formula, case, observed, method, "average κL at 300 K (HSE06, BTE) [W/mK]", "lattice contribution to the thermal conductivity at 300 K, minimized over direction (Boltzmann equation, HSE06 hybrid functional) [W/mK]", "lattice thermal conductivity anisotropy ratio κ_max/κ_min at 300 K (BTE, HSE06)", "mode-averaged relative phonon linewidth ⟨Γ/ω⟩ (HSE06 + BTE, 300 K) [%]", HSE06 BTE fraction of phonon thermal conductivity arising from intermode tunneling at 300 K [%]
cubic antiperovskite Ca₃OSn, temperature: 300, "Ca3OSn (Pm-3m): thermal conductivity 1.7 W/(m K) (polycrystal, doped, 290 K, four-contact measurement)", Boltzmann equation in the hybrid HSE06, 6.25, 6.25, 1.00, 1.73, 4.09